Simulation summary

- InB$_2$Sb$_2$As (space group Imm2): PET-OMat-S (machine-learned potential) (remark: without LO-TO splitting) highest phonon wavenumber at q = 0 (without LO–TO splitting) 569 cm⁻¹
- CuGaSeTe (space group I212121): PET-MAD-S 1.6 (machine-learned potential) (remark: without LO-TO splitting) highest phonon wavenumber at q = 0 (without LO–TO splitting) 218 cm⁻¹
- NiBr2 (space group P-3m1): rev-vdW-DF2 (remark: without LO-TO splitting) highest phonon wavenumber at q = 0 (without LO–TO splitting) 201 cm⁻¹
- WMoSe4 (space group P-6m2), +3.6% biaxial strain in the (0001) plane: DFT-LDA (remark: without LO-TO splitting) highest phonon wavenumber at q = 0 (without LO–TO splitting) 344 cm⁻¹
- CaLa$_2$Se$_4$ (space group I$\bar{4}$2d): PET-MAD-S 1.6 (machine-learned potential) (remark: without LO-TO splitting) highest phonon wavenumber at q = 0 (without LO–TO splitting) 187 cm⁻¹
- BaSrZr$_2$Se$_6$ (space group P$\bar{6}$m2): PET-OMat-S (machine-learned potential) (remark: without LO-TO splitting) highest phonon wavenumber at q = 0 (without LO–TO splitting) 283 cm⁻¹
- Zr$_4$PtSi$_3$ (space group Pm): MACE-MPA-0 (machine-learned potential) (remark: without LO-TO splitting) highest phonon wavenumber at q = 0 (without LO–TO splitting) 355 cm⁻¹
- Fe$_2$Co$_7$Pt (space group P3m1): EAM (force field) (remark: without LO-TO splitting) highest phonon wavenumber at q = 0 (without LO–TO splitting) 309 cm⁻¹
- Zn$_2$SSe (space group R3m): Stillinger-Weber (force field) (remark: without LO-TO splitting) highest phonon wavenumber at q = 0 (without LO–TO splitting) 446 cm⁻¹
- tetragonal ZrO$_2$: PET-MAD-S 1.6 (machine-learned potential) (remark: without LO-TO splitting) highest phonon wavenumber at q = 0 (without LO–TO splitting) 647 cm⁻¹ [experiment: highest zone-centre phonon 648 cm⁻¹ (tetragonal, powder, Raman spectroscopy)]
- Mg6WTeO12 (space group R-3): SevenNet-l3i5 (machine-learned potential) (remark: without LO-TO splitting) highest phonon wavenumber at q = 0 (without LO–TO splitting) 805 cm⁻¹
- Ga3AlAs4 (space group Pmm2): GGA-PBE (remark: without LO-TO splitting) highest phonon wavenumber at q = 0 (without LO–TO splitting) 359 cm⁻¹
- Fe3PtCo4 (space group P4/mmm): MACE-MPA-0 (machine-learned potential) (remark: without LO-TO splitting) highest phonon wavenumber at q = 0 (without LO–TO splitting) 259 cm⁻¹
- Al$_7$P$_4$As$_3$ (space group R3m): PET-OMat-S (machine-learned potential) (remark: without LO-TO splitting) highest phonon wavenumber at q = 0 (without LO–TO splitting) 452 cm⁻¹
- Ni$_2$GeSi (space group Pmn2$_1$): SevenNet-0 (machine-learned potential) (remark: without LO-TO splitting) highest phonon wavenumber at q = 0 (without LO–TO splitting) 340 cm⁻¹
- TiSiC$_2$ (space group P6$_3$mc): GGA-PBEsol (remark: without LO-TO splitting) highest phonon wavenumber at q = 0 (without LO–TO splitting) 790 cm⁻¹